First-principles data

According to LDA, Al2CF2 in P-3m1 (remark: doubtful) has a static εr of 20.2. As measured, ZnSiAs2 (I-42d) has a density of 4.7 g/cm³ (chalcopyrite) and a = 5.608, c = 10.89 Å (chalcopyrite). According to r2SCAN, chalcopyrite ZnSiAs2 in I-42d has a crystallographic density Dx of 4.702 g/cm³, a mean nearest-neighbour distance of 2.388 Å, a cell length a of 5.608 Å, a c-axis length of 10.93 Å and an As-site bond length averaged over the 4 nearest neighbours of 2.409 Å. At the r2SCAN level, InSnCu4 in F-43m shows a cell length a of 7.116 Å and a Sn-site bond length averaged over the 16 nearest neighbours of 2.983 Å. At the r2SCAN level, V3InO6 in R3 shows a crystallographic density Dx of 5.650 g/cm³, a mean nearest-neighbour distance of 1.994 Å, a cell length a of 5.151 Å, a c-axis length of 13.96 Å and an In-site bond length averaged over the 6 nearest neighbours of 2.192 Å. Experimentally, NiAl (Pm-3m) has a volume of 11.96 Å³/atom (diffraction). At the PBEsol level, NiAl in Pmmn shows a volume of 11.9 Å^3/atom. At the r2SCAN level, TiSi4C5 in I-4 (+1.2% biaxial strain parallel to (001)) shows a static εr of 13.2. Experiment gives ZnSe (F-43m) a volume of 22.55 Å³/atom (diffraction). At the rVV10 level, ZnSe in P6222 shows a volume of 21.7 Å^3/atom. At the HISS level, PdAu5 in Cmmm shows a density of states within about 0.2 eV of the Fermi energy of 0.215 states/eV per atom.